zincblende BP, (110) facet, slab thickness = 16.1 Å by vdW-DF-C09 → electron affinity (EA) 5.1 eV
TaMoS3Te [P3m1], In substituting for Ta (In_Ta), 1 out of 4 by PBEsol → mean density of states in a window of roughly ±0.4 eV centred on EF 0.271 states/eV per atom
ordered Ga0.5Al0.5P [R3m], (11-20) facet, slab thickness = 7.8 Å by HSE06@PBE → electron affinity (EA) 4.0 eV
Ti6Ir7Al16 [Fm-3m], neutral Ti-on-Al antisite (13-fold site), 29-atom cell by LDA → mean density of states in a window of roughly ±0.4 eV centred on EF 0.497 states/eV per atom
AlIn5Te3Se3, 2D form by LAK (remark: doubtful) → electron affinity (EA) 3.7 eV
CrTaO4 [I41md], (110) surface, 9.3 Å film by r²SCAN → electron affinity (EA) 5.0 eV
ordered Si0.125Ge0.875 [P-43m] by LDA → highest zone-center phonon frequency of the computed cell 387.8 cm^-1, mixing enthalpy (reference states: Ge and Si, both in space group Fd-3m) 5.412 meV/atom
ZnGeCSe [R3m], (11-20) surface, 7.1 Å film by vdW-DF2 → theoretical VBM–CBM gap 0.5 eV
TlAlSSe [R3m], neutral antisite Se on the S sublattice (Se_S), 28-atom supercell, referenced to the pure elements by SevenNet-0 (machine-learned potential) → energy of formation 0.2 eV
CsI3 [Pnma] by HSEsol → theoretical HOMO-LUMO energy gap ΔEHL 2.716 eV
Ni2CuSn [Ama2] by PBEsol → formation energy -0.2 eV per atom
ScInN2 [P3m1] by PBEsol (remark: doubtful: it includes the strain energy of another functional's geometry) → formation energy -0.9 eV per atom
HfGeO4 [I41/a], neutral Hf vacancy, 24-atom cell by PBE (remark: doubtful: the moment doesn't fit the electron count, so bands are partly filled on this k-mesh) → net magnetic moment of the simulation cell (spin only) 2.91 Bohr magnetons, maximum spin magnetic moment on a single atom 0.607 Bohr magnetons
InSb3Se3Te3, sheet by HSEsol (remark: doubtful) → valence band maximum below the vacuum level 5.6 eV
beta-MgCl2 [P-3m1], neutral Mg-site vacancy (V_Mg), (0001)-oriented, in-plane biaxial strain of +1%, supercell size 72 atoms by rVV10 → net magnetic moment of the simulation cell (spin only) 2 Bohr magnetons, maximum spin magnetic moment on a single atom 0.222 Bohr magnetons
Ti4VCrC4 [C2/m], neutral Ti-site vacancy (v_Ti) (site 1 of 2), 30-atom supercell, referenced to the pure elements by r²SCAN (remark: doubtful: it includes the strain energy of another functional's geometry) → energy of formation 4.1 eV
ordered Hf0.75Zr0.25O2 [Pmm2], neutral O-site vacancy (V_O) (site 6 of 6), 24-atom supercell, referenced to the pure elements by PBE → energy of formation 6.0 eV
Si-I, (001) facet, H-passivated thin film, t = 9.6 Å by LAK → electron affinity (EA) 3.5 eV
TiMoS3Se [P3m1] by PBE+D3(BJ) → unit-cell edge length a 3.255 angstrom, c-axis lattice parameter 11.94 angstrom
SnGe2CSi8 [P1] by PBEsol → average volume per atom 19 Å^3/atom
MgZnGa3AlO8 [R3m] by PBEsol → average volume per atom 10 Å^3/atom
Tl3NbSe4 [I-43m] by r²SCAN → theoretical widest band gap in the vicinity of the Fermi level 2.367 eV, theoretical HOMO-LUMO energy gap ΔEHL 2.367 eV
RhCo [P6_3/mmc], (10-10) facet, slab thickness = 4.6 Å by PBE → mean density of states in a window of roughly ±0.2 eV centred on EF 1.363 states/eV per atom, degree of spin polarisation around EF -30.54 %, maximum spin magnetic moment on a single atom 1.927 Bohr magnetons
GaAl5N6 [P3m1], Ge substituting for Al (Ge_Al) (site 3 of 5), 1 out of 20 by PBEsol → unit-cell edge length a 3.135 angstrom, c-axis lattice parameter 15.13 angstrom, doped-site bond distance d_avg, averaged over the 4 nearest neighbours 1.967 angstrom, volume change per atom 1.126 %
TiMoSi2 [P2_1/m] by PET-OMat-S (machine-learned potential) (remark: doubtful: it relaxed to a cell whose proportions differ from the given one's by over 8%) → formation energy -0.5 eV per atom
Na2H6SnO6 [R-3] by PBE+D3(BJ) → unit-cell edge length a 5.963 angstrom, c-axis lattice parameter 14.01 angstrom, calculated density 3.081 g cm⁻³, ⟨dNN⟩ 1.246 angstrom, mean spacing of neighbouring layers 4.669 angstrom [measured: a = 5.951, c = 14.191 Å (single crystal, single-crystal X-ray diffraction), density = 3 g/cm³ (hexagonal, single crystal)]
RuFe2 [Fmmm] by SevenNet-0 (machine-learned potential) → average volume per atom 12 Å^3/atom
InP [I-4m2] by r²SCAN → average volume per atom 26 Å^3/atom [measured: InP (F-43m): volume = 25.41 Å³/atom (diffraction)]
MgCd3Pb2O8 [R-3m] by LDA → mixing energy relative to Cd2PbO4 and Mg2PbO4 in the Fd-3m structure 22.13 meV/atom
HfTiTa2Si8 [Cm] by MACE-MPA-0 (machine-learned potential) → average volume per atom 15 Å^3/atom
alpha-quartz SiO2 [P3221], (0001) surface, 7.4 Å film by PBEsol (remark: doubtful: it includes the strain energy of another functional's geometry) → surface formation energy 2.4 J/m2 [measured: SiO2 (quartz, P3121): mean surface energy = 0.78 J/m² (powder)]
Ge4Te3S [Pm-3m] by PBEsol → average volume per atom 24 Å^3/atom